Simulation summary

triclinic intermetallic Sr<sub>3</sub>In<sub>7</sub>Ga<sub>4</sub> (P-1, No. 2), Cd at the In position (Cd<sub>In</sub>) (5-fold site), on 1 of 14 sublattice sites / GGA-PBEsol / substitution energy E<sub>sub</sub> 0.03 eV
tetragonal intermetallic Ti<sub>3</sub>RuCu<sub>2</sub> (P4/mmm, No. 123), neutral Ti vacancy (V<sub>Ti</sub>) (next to 4 Cu and 4 Ru), 24-atom supercell, elemental reference states / r2SCAN+D3(BJ) (remark: doubtful: it includes the strain energy of another functional's geometry) / ΔE<sub>f</sub> 2.86 eV
monoclinic Zr<sub>3</sub>S<sub>2</sub>Se<sub>3</sub>Te (Cm, No. 8) / rVV10 / theoretical bandgap 0.00 eV
hexagonal intermetallic WAl<sub>5</sub> (P6<sub>3</sub>22, No. 182), La at the W position (La<sub>W</sub>), 25% La substitution / r2SCAN+SOC / mean density of states in a window of roughly ±0.4 eV centred on E<sub>F</sub> 0.287 states/eV per atom
tetragonal FePdP (iron palladium phosphide) (P4/nmm, No. 129), (100) surface, 5.4 Å thick layer / MGGAC / magnetization M 0.81 μ_B/atom
Cd3ZnSn2O8 (Imm2), Al substituting for Sn, 1 in 4 / r2SCAN+D3(BJ) / maximum atom-resolved spin moment 0.190 Bohr magnetons
cubic MgO<sub>2</sub> (magnesium peroxide) (Pa-3, No. 205) / r²SCAN / lattice constant a 4.834 Å [lab value: MgO2 (Pa-3): a = 4.839 Å (nanostructure, powder XRD matched to a JCPDF card)]
orthorhombic PbO<sub>2</sub> (lead dioxide) (Pnnm, No. 58), S at the O position (S<sub>O</sub>), on 1 of 16 sublattice sites / r²SCAN (remark: doubtful: it includes the strain energy of another functional's geometry) / substitution energy E<sub>sub</sub> 2.42 eV